Simulation summary

compound  symmetry  system  method  volume per atom [Å³/atom]  expt.
Sc2GaAlO6  Cm, #8  -  DFT (PBEsol)  10.9  -
rutile germanium dioxide  P42/mnm, #136  +0.5% isotropic strain within the (001) plane  PBE+D3(BJ)-ATM  9.7  unstrained GeO2 (P42/mnm): volume 9.22 Å³/atom (diffraction)